First-principles data

monoclinic SbTe5 (P2/m, monoclinic), under biaxial strain of +1% in the (001) plane by revTPSS -> N(E) within ~0.2 eV of EF 0.471 states/eV per atom
tetragonal Sn3CuBa (I4mm, tetragonal) by HSE06 -> N(E) within ~0.2 eV of EF 0.238 states/eV per atom
tetragonal Y3Ca (P4/mmm, tetragonal) by r²SCAN -> N(E) within ~0.2 eV of EF 1.607 states/eV per atom, ⟨vF⟩ 1.992 10⁵ m/s, direction-averaged Drude plasma frequency 2.635 eV, intraband plasma frequency ωp (E ∥ ab) 2.723 eV, ħω_p,c 2.449 eV, orientationally averaged ρλ figure of merit 18.64 10⁻¹⁶ Ω m²
orthorhombic CuAu3 (Pmm2, orthorhombic) by r2SCAN+rVV10+SOC -> N(E) within ~0.2 eV of EF 0.314 states/eV per atom, ⟨vF⟩ 10.53 10⁵ m/s
L12 Ni3Co (Pm-3m), +0.8% biaxial strain in the (001) plane by r2SCAN+rVV10 (remark: doubtful: the cells may be in different spin or electronic states, so their differences needn't come from the stated change) -> N(E) within ~0.2 eV of EF 1.133 states/eV per atom, ⟨vF⟩ 2.726 10⁵ m/s, near-EF spin polarization -77.28 %, highest spin moment of any atom 2.030 Bohr magnetons, strain energy 0.985 meV atom⁻¹, avg. in-plane stress (+ = tension) -1.173 GPa [experiment: unstrained Ni3Co (alloy, Fm-3m): ordered moment 1.9 μB (for Co, neutron diffuse scattering)]
rhombohedral CuV2C (R-3m, rhombohedral), fixed V2RhC cell by mBEEF -> N(E) within ~0.2 eV of EF 0.752 states/eV per atom, ⟨vF⟩ 2.848 10⁵ m/s
hexagonal SnZrYC (P-6m2, hexagonal), fixed ScZrSnC cell by HSE06 -> N(E) within ~0.2 eV of EF 0.252 states/eV per atom
tetragonal ZnPtY2 (P4/mmm, tetragonal) by r²SCAN -> N(E) within ~0.2 eV of EF 0.503 states/eV per atom, ⟨vF⟩ 5.705 10⁵ m/s
tetragonal AgAuPd (I4mm, tetragonal) by SOGGA11 -> N(E) within ~0.2 eV of EF 0.409 states/eV per atom, ⟨vF⟩ 7.818 10⁵ m/s
orthorhombic NiSn3N (Cmcm, orthorhombic) by r²SCAN -> N(E) within ~0.2 eV of EF 0.349 states/eV per atom
trigonal Mo2WTa2C5 (P3m1, trigonal) by optB88-vdW -> N(E) within ~0.2 eV of EF 0.428 states/eV per atom
cubic Si3Ge (Fm-3m, cubic) by HSE06 (remark: doubtful: the k-mesh, or the interpolation on it, may be too coarse) -> N(E) within ~0.2 eV of EF 0.422 states/eV per atom, ⟨vF⟩ 16.69 10⁵ m/s
tetragonal InHfSc2C (P4/mmm, tetragonal), +0.5% uniaxial strain parallel to [110] by vdW-DF-cx -> N(E) within ~0.2 eV of EF 0.408 states/eV per atom, strain energy 0.302 meV atom⁻¹, uniaxial normal stress (compression negative) 1.010 GPa
orthorhombic Au3Nb2 (Immm, orthorhombic) by r2SCAN+SOC -> N(E) within ~0.2 eV of EF 0.687 states/eV per atom
monoclinic WSeTe (C2/m, monoclinic), under biaxial strain of -1% in the (100) plane by vdW-DF-cx -> N(E) within ~0.2 eV of EF 0.268 states/eV per atom, strain energy 2.933 meV atom⁻¹, avg. in-plane stress (+ = tension) -2.005 GPa
rhombohedral InZnAgBa (R3m, rhombohedral) by LDA -> N(E) within ~0.2 eV of EF 0.736 states/eV per atom, ⟨vF⟩ 3.998 10⁵ m/s
orthorhombic iron monoboride (Pnma, orthorhombic), fixed VB cell by PBEsol+SOC -> N(E) within ~0.2 eV of EF 0.918 states/eV per atom, highest spin moment of any atom 1.790 Bohr magnetons, maximum absolute site-resolved orbital moment m_orb 0.037 Bohr magnetons [experiment: unstrained FeB (Pnma): ordered moment 1.1 μB (for Fe, 4 K, magnetisation)]
Ti2CAs (P63/mmc) by LAK -> N(E) within ~0.2 eV of EF 0.628 states/eV per atom
trigonal AlGa2BSb4 (P3m1, trigonal), under biaxial strain of -1% in the (0001) plane by PBEsol -> N(E) within ~0.2 eV of EF 0.065 states/eV per atom, strain energy 2.139 meV atom⁻¹, avg. in-plane stress (+ = tension) -1.333 GPa
tetragonal Ag2InAu (P4/mmm, tetragonal) by LDA -> N(E) within ~0.2 eV of EF 0.274 states/eV per atom
orthorhombic Bi2SnPd (Cmmm, orthorhombic), fixed PdSnSb2 cell by r²SCAN -> N(E) within ~0.2 eV of EF 0.520 states/eV per atom
cubic InNi4Gd (F-43m, cubic) by AM05+U -> N(E) within ~0.2 eV of EF 0.677 states/eV per atom, near-EF spin polarization 8.39 %, highest spin moment of any atom 6.922 Bohr magnetons
tetragonal Pd2YSi2 (I4/mmm, tetragonal), fixed ZrPd2Si2 cell by r²SCAN -> N(E) within ~0.2 eV of EF 0.501 states/eV per atom
monoclinic NbPtSe4 (P2/m, monoclinic) by r²SCAN -> N(E) within ~0.2 eV of EF 0.550 states/eV per atom